First-principles data

Compound & Symmetry & System & Theory & Remark & Result & experimental value \\
\hline
Co1 Lu2 Pb4 Zn4 & Pmm2 & - & SevenNet-l3i5 (machine-learned potential) & - & volume 22 Å³ per atom & - \\
ZrNiH2 & Cmmm & - & PET-OMat-S (machine-learned potential) & - & volume 9 Å³ per atom & - \\
ordered Ge₀.₁Si₀.₉ & R3m & - & PET-OMAD-S (machine-learned potential) & - & shear modulus (Hill average) 49.52 GPa; Young's modulus (Hill average) 124.5 GPa; elastic constant C11 158.8 GPa; elastic constant C12 53.22 GPa; elastic constant C13 44.56 GPa; elastic constant C33 167.6 GPa & - \\
Al3NP2 & P3m1 & - & DFT (PBE) & doubtful: the gap is so narrow that the bands may be crossed or inverted & calculated band gap 0.1 eV & - \\
C1 Si3 & P3m1 & - & DFT (r2SCAN) & - & density of states within about 0.2 eV of the Fermi level 0.182 states/eV per atom; mean Fermi velocity 5.007 10⁵ m/s & - \\
ordered Cs₀.₅Na₀.₅F & R-3m & (0001) biaxial strain, ε = +0.5% & DFT (PBE) & - & strain normal to the (0001) plane -0.336 % & - \\
O5 Ta2 & Pbam & - & SevenNet-l3i5+D3(BJ) (machine-learned potential) & - & energy relative to the I4/mmm structure -72.34 meV/atom & - \\
Bi-II & - & - & PBE+SOC & - & density of states within about 0.4 eV of the Fermi level 0.599 states/eV per atom & - \\
Co1 Fe1 Ni2 & Pmm2 & [001] axis strained uniaxially by -1% & DFT (PBE) & - & net magnetic moment 1.4 μB per atom & - \\
wurtzite CdS & P6₃mc & [11-20] axis strained uniaxially by -1.6% & DFT (PBEsol) & doubtful & mean electronic relative permittivity 6.290; long-wavelength refractive index (mean over directions) 2.508 & unstrained CdS (P63mc): electronic permittivity 5.27 (298 K), refractive index 2.5 (visible spectrum) \\
Ga2 Ge1 Se4 & R-3m & - & r²SCAN+rVV10 & - & density of states within about 0.2 eV of the Fermi level 0.166 states/eV per atom & - \\
ordered NbW₀.₅Mo₀.₅Si₄ & Cmm2 & - & DFT (LDA) & - & volume 14 Å³ per atom & - \\
Eu2Os3Ga10 & P4/mbm & - & PBE+U & - & net magnetic moment 0.0 μB per atom & - \\
Ge3 K1 O9 V1 & P-6c2 & - & DFT (r2SCAN) & - & largest spin moment on one atom 0.000 μB & - \\
rutile (TiO₂) & - & (110) biaxial strain, ε = +1.2% & GFN1-xTB (tight binding) & - & volume 9 Å³ per atom & unstrained TiO2 (P42/mnm): volume 10.38 Å³/atom (diffraction) \\
Ge1 Se1 & - & nanosheet & PW91 & without LO-TO splitting & highest zone-center phonon frequency 223 cm⁻¹ & - \\
Co1 Ni1 Ru1 & P3m1 & - & vdW-DF-cx & - & formation energy 0.2 eV per atom & - \\
Hf1 O3 Pb1 & Amm2 & (100) biaxial strain, ε = +1.2% & DFT (PBEsol) & - & volume 14 Å³ per atom & unstrained Hf1 O3 Pb1 (Pbam): volume 13.97 Å³/atom (diffraction) \\
TaW3Si8 & C2/m & - & DFT (LDA) & - & density of states within about 0.4 eV of the Fermi level 0.210 states/eV per atom & - \\
ZrHfMo2Si4 & Pmm2 & - & DFT (r2SCAN) & - & volume 16 Å³ per atom & - \\
ordered CsIn₀.₅Ga₀.₅Se₂ & I-42m & - & DFT (PBEsol) & doubtful & mean electron effective mass 0.23 electron masses & - \\
Sb1 Sc1 Se3 & Pnma & - & PET-OMat-S+D3(BJ) (machine-learned potential) & - & formation energy -1.0 eV per atom & - \\
ordered Ta₀.₅Nb₀.₅C & P-6m2 & - & MACE-MPA-0 (machine-learned potential) & - & formation energy -0.4 eV per atom & - \\
tetragonal perovskite KNbO₃ & - & - & r²SCAN+D3(BJ)-ATM & without LO-TO splitting & highest zone-center phonon frequency 610 cm⁻¹ & KNbO3 (orthorhombic perovskite, Amm2): highest zone-centre phonon 601 cm⁻¹ (ceramic, Raman) \\
alpha-CsSnI₃ & Pm-3m & [001] axis strained uniaxially by -2% & DFT (PBEsol) & doubtful & energy relative to the unstrained cell 2.763 meV/atom & - \\
Ce1 Cs1 O2 & P4/mmm & ε = +2% along [001], all other strain components zero & DFT (PBE) & - & mean Fermi velocity 0.948 10⁵ m/s; largest spin moment on one atom 0.454 μB; energy relative to the unstrained cell 0.621 meV/atom; uniaxial stress, positive in tension 0.614 GPa & - \\
ordered Na₂Mo₀.₅W₀.₅O₄ & F-43m & [110] axis strained uniaxially by +2.4% & MACE-MPA-0 (machine-learned potential) & - & energy relative to the unstrained cell 1.631 meV/atom; uniaxial stress, positive in tension 1.485 GPa & - \\
F1 Li2 Te2 Y1 & Cmmm & - & DFT (PBE) & - & mean electron effective mass 0.32 electron masses & - \\
ordered InP₀.₅As₀.₅ & P3m1 & [0001] axis strained uniaxially by -0.5% & GFN1-xTB (tight binding) & - & volume 27 Å³ per atom & - \\
Ag1 Cu1 Se1 & Cmcm & - & DFT (PBEsol) & without LO-TO splitting & highest zone-center phonon frequency 231 cm⁻¹ & - \\
Li1 Pd3 & Pm-3m & in the Pd₃Sn lattice & DFT (PBE) & - & lowest optical phonon at the zone centre (negative if imaginary) 108.2 cm⁻¹ & - \\
Ag4 Te3 & R-3m & - & WC & doubtful: it includes the strain energy of another functional's geometry & formation energy 0.1 eV per atom & - \\